1. RhPb in P63/mmc: r2SCAN formation enthalpy -0.1 eV/atom; vs observed: RhPb (P6/mmm): formation enthalpy = -33 kJ/mol (high-temperature direct synthesis calorimetry)
2. tetragonal SrZnCl4 in I4_1/a: rev-vdW-DF2 calculated band gap 4.3 eV
3. SnICl in Pnma: r2SCAN+rVV10 highest zone-centre vibrational wavenumber excluding the longitudinal-optical (LO) shift 223 cm⁻¹, position of the strongest Raman peak between 120 and 400 cm⁻¹ 212 cm⁻¹, Raman scattering efficiency of the strongest peak in the 120–400 cm⁻¹ range 864.9 10⁻⁹ per cm and steradian, total Raman scattering efficiency in the 120–400 cm⁻¹ range (excluding LO modes) 1283.5 10⁻⁹ per cm and steradian, peak area of the strongest Raman mode in the 120–400 cm⁻¹ region normalized to the area of the entire spectrum 11 %
4. tetragonal Li19Nb3Ru2Te6 in P4mm, wavelength: 633, thickness: 10: PBEsol minimum ħω_p over polarizations 0.00 eV, ratio of the second-largest to the largest principal plasma energy 1, reflectance at 633 nm 28 %, −ε1/ε2 at 633 nm 0.00, lightness L* 57, CIELAB red–green component 2
5. K2RhInH6 in R-3m: HSE06 formation enthalpy -0.2 eV/atom
6. monoclinic LiBiO2 in C2/c: r2SCAN D_calc 6.93 g/cm3, signed distance to the hull of all other phases (positive above) 5 meV/atom, E_coh 3.98 eV/atom
7. cubic V3AlC in Pm-3m: PBEsol D_calc 5.18 g/cm3, N(EF) 1.47 per eV per atom
8. monoclinic dilithium tungstate in P2_1/c: r2SCAN D_calc 5.96 g/cm3, signed distance to the hull of all other phases (positive above) 51 meV/atom, E_coh 5.58 eV/atom
9. Be2SiC2 in P42/nmc: PBEsol, quasi-harmonic to first order average linear thermal expansion coefficient at 300 K (PBEsol) 6.5 10⁻⁶/K, DFT-PBEsol average linear TEC in the range 300–1000 K 9.6 10⁻⁶/K, thermodynamic Gruneisen parameter γth from PBEsol at T = 300 K 1.35, PBEsol thermal pressure coefficient at 300 K 3.73 MPa/K
10. rhombohedral NaZn4N3 in R-3m: r2SCANh volume per atom 12 Å3/atom
11. beta-plumbous oxide: r2SCAN electron DOS mass 1.04 m0, lightest principal electron mass 0.29 m0, effective electron mass mn* in the direction of largest mass 0.51 m0, splitting between the lowest and next conduction bands at the conduction band minimum 0.06 eV, hole density-of-states effective mass 4.68 m0, lowest hole effective mass in any crystal direction 1.73 m0
12. monoclinic Rb2ZnTiO4 in Pc: HSE06 calculated band gap 5.2 eV
13. AuO2 in P42/mnm: r2SCAN net magnetization 0.0 Bohr magnetons per atom
14. tetragonal LiMgIn4 in P4/mmm: r2SCAN net magnetization 0.0 Bohr magnetons per atom
15. cubic Na2AuTl in Fm-3m: r2SCAN net magnetization 0.0 Bohr magnetons per atom
16. FeOCl-type titanium nitride bromide: a calculation of effective masses (r2SCAN on HSE06+D3's structure, without spin-orbit coupling) mean hole effective mass mh* 0.39 m0, electron DOS mass 1.26 m0, lightest principal electron mass 0.22 m0, splitting between the lowest and next conduction bands at the conduction band minimum 1.41 eV, hole density-of-states effective mass 1.14 m0, lowest hole effective mass in any crystal direction 0.21 m0
17. K6AsOBr in F-43m: vdW-DF-cx volume per atom 32 Å3/atom
18. KP7 in P21/m, start: r²SCAN: G0W0@r2SCAN G0W0-corrected r2SCAN minimum direct band gap 2.60 eV, ΔEg (direct minus fundamental, G0W0 from r²SCAN) 0.04 eV
19. tetragonal Mg3Au2Bi in P4/mmm: r2SCAN volume per atom 21 Å3/atom
20. Mg3NiPt2Sn3 in I-4m2: r2SCAN ⟨σ_abs⟩/V over the 700–1350 nm band for a small sphere in H₂O 3.0 μm² per μm³, ⟨σ_abs⟩/V over the 400–700 nm band for a small sphere in H₂O 36.1 μm² per μm³
21. hexagonal elemental potassium in P6_3/mmc: r2SCAN+rVV10 net magnetization 0.0 Bohr magnetons per atom
22. orthorhombic niobium dioxide fluoride in Cmmm: r2SCAN formation enthalpy -3.0 eV/atom
23. hexagonal BaPt2 in P6/mmm: r2SCAN, for the best-conducting or the mean polarisation energy of the lowest-lying plasmon mode for the most conducting or the mean polarization 8.37 eV
24. hexagonal Zr5Ti in P-62m: PBEsol, quasi-harmonic to first order average linear thermal expansion coefficient at 300 K (PBEsol) 6.4 10⁻⁶/K, DFT-PBEsol average linear TEC in the range 300–1000 K 6.8 10⁻⁶/K, thermodynamic Gruneisen parameter γth from PBEsol at T = 300 K 1.00, PBEsol thermal pressure coefficient at 300 K 1.90 MPa/K